Computed values

compound; space group; case; experimental value; functional; remark; result
cubic NaK2NF6; Fm-3m; -; -; HSE06; -; volume 13.3 Å³ per atom
cubic Pt3Co; Pm-3m; uniaxial [110] strain of +1.5%, laterally clamped; -; MEAM (force field); -; "energy relative to the unstrained cell 3.444 meV/atom; uniaxial stress, positive in tension 4.986 GPa"
monoclinic PtWTe4; P2/m; -; -; rev-vdW-DF2; -; "density 9.407 g/cm³; mean distance to the nearest neighbour 2.718 Å; lattice constant a 5.854 Å; lattice constant b 3.774 Å; lattice constant c 7.111 Å; β of the conventional cell 92.54 °"
monoclinic Sn4AgAuNi2; P2/m; -; -; BEEF-vdW; -; volume 20.9 Å³ per atom
monoclinic Pt2TaSe3Te3; Cm; -; -; TM; -; calculated band gap 0.00 eV
cubic SnTl2Cl6; Fm-3m; +1.5% biaxial strain parallel to (001); -; GGA-PBEsol; -; "density 5.051 g/cm³; mean distance to the nearest neighbour 2.673 Å; shortest distance from Cl to its first shell of neighbours 2.431 Å; longest distance from Cl to its first shell of neighbours 2.446 Å; strain normal to the (001) plane -1.601 %"
tetragonal In2K3Br5; I4/mmm; -3.6% biaxial strain parallel to (100); -; PET-OMat-S (machine-learned potential); -; "energy relative to the unstrained cell 8.586 meV/atom; mean in-plane stress, positive in tension -1.067 GPa"
rhombohedral Al4Ag; R-3m; uniaxial [1-100] strain of -3.6%, laterally clamped; -; HISS; -; "density of states within about 0.2 eV of the Fermi level 0.240 states/eV per atom; energy relative to the unstrained cell 12.29 meV/atom; uniaxial stress, positive in tension -6.895 GPa"
orthorhombic TaAuS3; Cmcm; 8 GPa; -; GGA-PBEsol; -; density of states within about 0.2 eV of the Fermi level 0.060 states/eV per atom
rhombohedral Bi6O8Se; R-3; -; -; evGW0@r2SCAN; -; "onset of strong absorption (10 per μm) 3.411 eV; reflectance at 589 nm 20.05 %; refractive index at 589 nm 2.622; extinction coefficient at 589 nm 0.000; refractive index at 193 nm 2.045; extinction coefficient at 193 nm 1.642"
monoclinic In6CuNi2Pd; Pm; -; -; GGA-PBEsol; -; volume 18.3 Å³ per atom
W4C3; R-3m; -; -; HSE06; -; volume 11.2 Å³ per atom
Ba4ZnCuF12; C2/m; -; -; r²SCAN; -; mean distance from the Zn site to its 6 nearest neighbours 2.037 Å
Cs2Ag2ZrSe4; C222; -; -; r²SCAN; -; volume 32.3 Å³ per atom
tetragonal NiPt2CoW2; P4mm; constrained to the Fe2CoPt2Ni lattice; -; MACE-MPA-0 (machine-learned potential); -; "shear modulus (Hill average) 141.9 GPa; Young's modulus (Hill average) 380.4 GPa; elastic constant C11 596.8 GPa; elastic constant C12 273.8 GPa; elastic constant C13 348.2 GPa; elastic constant C33 448.8 GPa"
triclinic Sr4PSbICl; P-1; ordered, space group P-1; -; SevenNet-l3i5+D3(BJ) (machine-learned potential); -; "shear modulus (Hill average) 12.86 GPa; Young's modulus (Hill average) 33.54 GPa; highest zone-centre vibration of the computed cell 234.2 cm⁻¹; energy relative to the P2/m order -3.053 meV/atom; Poisson's ratio (Hill average) 0.304; longitudinal speed of sound in a polycrystal 3.370 km/s"
orthorhombic Bi2O2S; Pnnm; (100) biaxial strain, ε∥ = +1.5%, ε⊥ = 0; -; GGA-PBEsol; -; "hole mass (harmonic mean over directions) 0.610 m_e; energy relative to the unstrained cell 4.212 meV/atom; mean in-plane stress, positive in tension 2.793 GPa"
tetragonal Sn2Cd2STe3; P4/mmm; -; -; SCAN; -; volume 27.8 Å³ per atom
tetragonal Sn2PbSrO6; I-42m; -; -; LAK; -; "onset of strong absorption (10 per μm) 4.315 eV; reflectance at 589 nm 13.46 %; refractive index at 589 nm 2.159; extinction coefficient at 589 nm 0.000; refractive index at 193 nm 2.108; extinction coefficient at 193 nm 1.002"
monoclinic ZnMgPb2Se4; Pm; -; -; HSE06; -; "calculated smallest direct gap 2.546 eV; hole mass (harmonic mean over directions) 0.628 m_e"
triclinic C2H8ClNOGe; P-1; 4.5 GPa; -; rVV10; -; hole mass (harmonic mean over directions) 1.981 m_e
tetragonal SnY4SiS2; I-4m2; -; -; HSE06; -; volume 24.5 Å³ per atom
monoclinic GaAuNa2F6; C2/m; -0.5% biaxial strain parallel to (100); -; HSE06; -; volume 14.7 Å³ per atom
trigonal InMoNbC; P-3m1; -; -; r²SCAN; -; bulk modulus 172 GPa
trigonal Ga6N2P3As; P3m1; +3% shear deformation between [1-100] and [0001]; -; PET-OMAD-S (machine-learned potential); -; "energy relative to the unstrained cell 2.127 meV/atom; shear stress 1.259 GPa"
C34H20F4O2; P-1; at 6 GPa; -; HISS; doubtful; mean electron effective mass 2.12 electron masses
thortveitite-type In2Ge2O7; -; -; band gap = 4.43 eV; r²SCAN; -; calculated smallest direct gap 2.684 eV
orthorhombic C2H10N2O5; P2_12_12; -; a = 8.027, b = 10.298, c = 3.816 Å (diffraction, on the paper's own axes); HSE06+D3; -; "lattice constant a 7.907 Å; lattice constant b 10.25 Å; lattice constant c 3.699 Å; density 1.574 g/cm³; mean distance to the nearest neighbour 1.096 Å; shortest distance from H to its first shell of neighbours 0.984 Å"
orthorhombic ordered AlP0.4Sb0.6; Imm2; -; -; r2SCAN0; -; calculated smallest direct gap 1.822 eV
monoclinic In5P2Bi2Sb; C2; -; -; GAM; -; formation energy 0.04 eV per atom
In5GaN5As; Cm; +1% biaxial strain in the (001) plane; -; GGA-PBEsol; -; volume 16.6 Å³ per atom
monoclinic Ti2ZrPbO7; P2_1/m; -; -; HSE06; -; "density 5.905 g/cm³; mean distance to the nearest neighbour 1.948 Å; lattice constant a 6.772 Å; lattice constant b 3.849 Å; lattice constant c 11.08 Å; β of the conventional cell 99.66 °"